Computed values

Task: estimate the DFT (PBEsol) result for B2 RuGa.
Answer: cell volume per atom 13 Å³/atom
As measured, RuGa (Pm-3m) has a volume of 13.64 Å³/atom (diffraction).

Q: What does SCAN give for InAl2As3 (space group I-4m2)?
A: The cell volume per atom is 24 Å³/atom.

Task: estimate the PET-OMAD-S (machine-learned potential) result for Al3AsSb2 (space group P3m1) (-3% strain applied along the [0001] axis).
Answer: cell volume per atom 27 Å³/atom

Task: estimate the r2SCAN meta-GGA result for bcc Li.
Answer: cell volume per atom 21 Å³/atom
When Li (Im-3m) is measured, the volume is 21.61 Å³/atom (293 K, diffraction).

Q: What does DFT (PBE) give for NiCu2Pt (space group F-43m)?
A: The cell volume per atom is 13 Å³/atom.

Task: estimate the DFT (PBEsol) result for wurtzite GaSb (space group P63mc).
Answer: cell volume per atom 29 Å³/atom

Task: estimate the rSCAN result for zinc-blende AlP (space group F-43m).
Answer: cell volume per atom 20 Å³/atom

Q: What does DFT (PBEsol) give for B2 MgSc (space group Pm-3m)?
A: The cell volume per atom is 23 Å³/atom.

Q: What does GFN1-xTB (tight binding) give for B3N2As (space group I-4m2) (-3% strain applied along the [100] axis)?
A: The cell volume per atom is 8 Å³/atom.

Task: estimate the PET-OMat-S (machine-learned potential) result for NbW2 (space group P-3m1).
Answer: cell volume per atom 17 Å³/atom

Task: estimate the DFT (PBE) result for Ge2SiC (space group P-4m2) (+3% biaxial strain in the (001) plane).
Answer: cell volume per atom 18 Å³/atom

Q: What does PET-OMat-S (machine-learned potential) give for CaMg2As2 (space group P-3m1)?
A: The cell volume per atom is 24 Å³/atom.
In experiments on it, the volume is 23.26 Å³/atom (diffraction).

Task: estimate the rSCAN result for NaCl-type KH.
Answer: cell volume per atom 22 Å³/atom
When it is measured, the volume is 23.15 Å³/atom (diffraction).

Task: estimate the LAK result for YGaN2 (space group P-4m2).
Answer: cell volume per atom 15 Å³/atom

Task: estimate the DFT (PBE) result for NiAs-type SnCu (space group P6_3/mmc).
Answer: cell volume per atom 20 Å³/atom
In the lab, it shows a volume of 19.33 Å³/atom (diffraction).

Task: estimate the DFT (PBE) result for VWCP (space group R3m).
Answer: cell volume per atom 12 Å³/atom

Q: What does DFT-LDA give for Ba (space group Im-3m) (-1.2% strain applied along the [111] axis)?
A: The cell volume per atom is 49 Å³/atom.
In the lab, unstrained Ba (Im-3m) shows a volume of 63.44 Å³/atom (300 K, diffraction).

Q: What does r2SCAN meta-GGA give for Au (space group Fm-3m)?
A: The cell volume per atom is 18 Å³/atom.
As measured, it has a volume of 16.96 Å³/atom (diffraction).

Q: What does DFT (PBEsol) give for rock-salt SrS (space group Fm-3m) (+1.2% biaxial strain in the (001) plane)?
A: The cell volume per atom is 27 Å³/atom.
Experiment gives unstrained SrS (Fm-3m) a volume of 27.14 Å³/atom (diffraction).

Task: estimate the PET-OMAD-S (machine-learned potential) result for AlBAs2 (space group P-4m2) (ε_biax = +2% in the (001) plane).
Answer: cell volume per atom 18 Å³/atom

Q: What does DFT (PBEsol) give for B1 YS (ε_biax = -1.6% in the (001) plane)?
A: The cell volume per atom is 20 Å³/atom.
When unstrained YS (Fm-3m) is measured, the volume is 20.65 Å³/atom (diffraction).

Task: estimate the DFT (PBEsol) result for NiAgRu2 (space group I4/mmm).
Answer: cell volume per atom 13 Å³/atom

Q: What does r2SCAN meta-GGA give for Nb (space group Im-3m)?
A: The cell volume per atom is 18 Å³/atom.
As measured, it has a volume of 18.07 Å³/atom (diffraction).

Q: What does revPBE give for B2NP (space group P3m1) (at 1.5 GPa)?
A: The cell volume per atom is 9 Å³/atom.